DFT results

crystal; symmetry; case; measured; theory; remark; result
CaNiRuAs2; I-4m2; -; -; r²SCAN; -; "resistivity times mean free path along worst axis 24.1 ×10⁻¹⁶ Ω m²; spin polarisation of current -12 %"
triclinic C28H16Br4N4; P-1; -; -; HSE; -; theoretical band gap 2.6 eV
SrRhTeO6; P312; -; -; r²SCAN; -; "gap slope with pressure -6.2 meV/GPa; theoretical gap slope with log volume 0.59 eV; theoretical least direct gap slope with log volume 0.57 eV; log moment slope with log volume 0.08; hydrostatic bulk modulus 95.0 GPa"
monoclinic Ba2Rh2Zn3; C2/m; -; -; r²SCAN; metallic, and in good metals electrons carry most of the heat; "bulk over shear modulus 2.70; longitudinal sound speed 3.55 km/s; transverse sound speed 1.77 km/s; mean sound speed 1.98 km/s; Debye temperature 209 K; minimum lattice thermal conductivity 0.49 W/(m K)"
C18H20N2Se2; P-1; -; -; r2SCAN+rVV10; -; "electron mass (at 12° from b) 1.8 m_e; electron mass (at 31° from the normal to the bc plane) 2.3 m_e; electron mass (at 10° from [1−11]) 10 m_e"
tetragonal cadmium sulphide (CdS); I4/m; -; CdS (phase not stated): band gap = 2.43 eV (298 K, direct, bulk value); HSE; -; theoretical band gap 2.3 eV
Bi3O4F; C2/c; -; -; r²SCAN; -; volume 18 Å³/atom
hexagonal copper diselenide (CuSe2); P63/mmc; -; CuSe2 (Pa-3): band gap = 0 eV (a metal, no gap); HSE; -; theoretical band gap 0.0 eV
monoclinic TiNiPd3; C2/m; -; -; r²SCAN; -; mean interband ε2 from 800 to 2500 nm 46
monoclinic Cu2MgF8; P21/c; -; -; r2SCAN + spin-orbit coupling; -; r2SCAN gap with the coupling 1.16 eV
tetragonal HfAgGa2; P4/mmm; -; -; r²SCAN; -; "interband ε2 (0.5 eV) 23; interband ε2 (0.75 eV) 22; interband ε2 (1 eV) 20; interband ε2 (1.25 eV) 21; interband ε2 (1.5 eV) 21; interband ε2 (2 eV) 25"
NbIr3; P63/mmc; -; -; r²SCAN; -; "states at Fermi level with spin-orbit coupling 0.36 per eV per atom; cohesive energy with spin-orbit coupling 7.05 eV/atom"
MnAlP; Pnma; -; -; r²SCAN; -; resistivity times mean free path along worst axis 47.3 ×10⁻¹⁶ Ω m²
cubic Mn3Ga; Fm-3m; -; -; r²SCAN; -; formation energy -0.2 eV/atom
ScFeAl4; Pmma; -; -; r²SCAN; -; "field gradient Vzz (Sc) 3.00 ×10²¹ V/m²; field gradient's asymmetry (Sc) 0.85; quadrupole coupling size (Sc) 16.0 MHz; highest NQR line (Sc) 3.16 MHz; field gradient Vzz (Fe) 0.22 ×10²¹ V/m²; field gradient's asymmetry (Fe) 0.76"
cubic TiTaVIr; F-43m; -; -; r²SCAN; -; "mean Bader charge (Ti) 1.34 e; mean Bader charge (Ta) 0.78 e; mean Bader charge (V) 0.38 e; mean Bader charge (Ir) -2.50 e"
tetragonal MnCuAl; P4/nmm; -; -; r²SCAN; -; "reflectance (450 nm) 49 %; reflectance (550 nm) 56 %; reflectance (633 nm) 58 %; reflectance (650 nm) 56 %"
orthorhombic BaCaMnSe3; Cmcm; -; -; HSE; -; theoretical least direct gap 2.73 eV
trigonal KLiRuF6; P312; Mössbauer signal from 99Ru nuclei; -; r²SCAN; -; "isomer shift against Ru metal (Ru) -0.33 mm/s; quadrupole coupling (Ru) -1.96 mm/s; field gradient Vzz (Ru) -25.3 ×10²¹ V/m²; field gradient's asymmetry (Ru) 0.00"
HoNi2P2; I4/mmm; -; -; r²SCAN; -; bulk modulus 162 GPa
monoclinic LaPdAu3; P21/m; -; -; r²SCAN; -; "nearest neighbours (Pd–Au) 2.68 Å; nearest neighbours (Au–Au) 2.71 Å; nearest neighbours (La–Pd) 3.01 Å"
tetragonal GdYb(PO4)2; I-4m2; -; -; r²SCAN; -; volume 12 Å³/atom
orthorhombic Mg3Rh2In; Cmmm; -; -; r²SCAN; -; resistivity times mean free path along worst axis 29.5 ×10⁻¹⁶ Ω m²
tetragonal Ca2Pt3CuAs4; P-4m2; -; -; r²SCAN; -; "reflectance (450 nm) 33 %; reflectance (550 nm) 40 %; reflectance (633 nm) 55 %; reflectance (650 nm) 58 %"